Task: estimate the r2SCAN meta-GGA result for RbCs$_{3}$KF$_{5}$ (space group Cm).
Answer: static dielectric constant κ 7.9

Q: What does optB88-vdW give for WVRh$_{6}$ (space group P-6m2)?
A: The theoretical E$_{gap}$ is 0.00 eV.

Q: What does r2SCAN+D3(BJ) give for Sb$_{3}$AsO$_{4}$F$_{4}$ (space group P1)?
A: The m$_{h}$* (harmonic average over directions) is 1.330 mₑ.

Q: What does r2SCAN meta-GGA give for Y$_{4}$Rh$_{3}$Pd (space group P4/mmm)?
A: The resistivity ρ at 300 K is 9.1 μΩ-cm.

Task: estimate the r2SCAN meta-GGA result for YAgSe$_{2}$ (space group P-3m1).
Answer: enthalpy of formation -1.42 eV per atom

Q: What does GFN1-xTB (tight binding) give for orthorhombic MoTi3CN3 (space group #25)?
A: The atomic volume is 9.4 A^3/atom.

Q: What does PET-OMat-S (machine-learned potential) give for Pt$_{2}$B (space group P6$_{3}$/mmc) (sheared by +2.25% between the [0001] and [11-20] axes)?
A: The frequency of the lowest Γ-point optical mode (negative values denote imaginary frequencies) is 15.73 cm⁻¹.

Q: What does DFT (PBEsol) give for CsKNa$_{2}$Te$_{2}$ (space group P4mm)?
A: The average high-frequency dielectric constant is 4.429, the mean long-wavelength refractive index is 2.104 and the double refraction (n$_{e}$ − n$_{o}$) is -0.028.

Q: What does DFT (PBEsol) give for Cd5SeTe4 (space group R3m)?
A: The theoretical E$_{gap}$ is 0.35 eV.
Experimentally, Cd5SeTe4 (alloy, F-43m) has a band gap of 1.43 eV (photoluminescence).

Q: What does r2SCAN meta-GGA give for SrMgZn$_{2}$ (space group R-3m) (constrained to the SrMgCu$_{2}$ lattice)?
A: The resistivity ρ at 300 K is 17.4 μΩ-cm.

Q: What does AM05 give for LiO$_{8}$ (space group Cm) (sheared by +4.5% between the [010] and [100] axes) (remark: doubtful: the cells may differ in a second way, such as a distortion that only some of them made, so their differences needn't come from the stated change)?
A: The average DOS within approximately ±0.2 eV of the Fermi level is 0.300 states/eV per atom.

Q: What does PBEsol+D3(BJ) give for Cs$_{2}$Hg$_{2}$Br$_{2}$ICl$_{3}$ (space group Pm)?
A: The m$_{e}$* is 0.47 mₑ.

Task: estimate the DFT (PBEsol) result for HfZrGa (space group P6$_{3}$/mmc) (remark: without LO-TO splitting).
Answer: highest phonon wavenumber at q = 0 (without LO–TO splitting) 193 cm⁻¹

Task: estimate the rev-vdW-DF2 result for CdAl2SeTe3 (space group P1) (remark: doubtful: it includes the strain energy of another functional's geometry).
Answer: enthalpy of formation -0.53 eV per atom

Task: estimate the HSE06 hybrid DFT result for BaGa$_{2}$Se$_{2}$Te$_{2}$ (space group Cccm).
Answer: theoretical direct gap E$_{g}$,dir 1.987 eV

Q: What does vdW-DF3-opt1 give for LiAgGa$_{2}$Te$_{4}$ (space group I-4)?
A: The theoretical E$_{gap}$ is 0.99 eV.

Q: What does DFT (PBEsol) give for PbS2 (space group Pnnm) (remark: without LO-TO splitting)?
A: The highest phonon wavenumber at q = 0 (without LO–TO splitting) is 485 cm⁻¹.

Q: What does HSE06 hybrid DFT give for Al$_{5}$N$_{2}$As$_{3}$ (space group I-4m2)?
A: The enthalpy of formation is -0.67 eV per atom.

Q: What does QSGW give for NaLiMgSe2 (space group I-4m2)?
A: The theoretical direct gap E$_{g}$,dir is 4.204 eV.

Q: What does TASK give for MgPO$_{3}$ (space group R-3)?
A: The m$_{h}$* (harmonic average over directions) is 2.752 mₑ.

Task: estimate the PET-OMat-S (machine-learned potential) result for Mn3HgS2Te2 (space group P3m1) (remark: not the ground state).
Answer: bulk modulus 40 GPa

Task: estimate the MACE-MPA-0 (machine-learned potential) result for RbPN2 (space group Fd-3m).
Answer: atomic volume 13.6 A^3/atom

Q: What does DFT (PBEsol) give for HfNiAg (space group I4mm)?
A: The atomic volume is 15.8 A^3/atom.

Q: What does r2SCAN meta-GGA give for TaNbW$_{6}$ (space group P4/mmm)?
A: The resistivity ρ at 300 K is 5.1 μΩ-cm.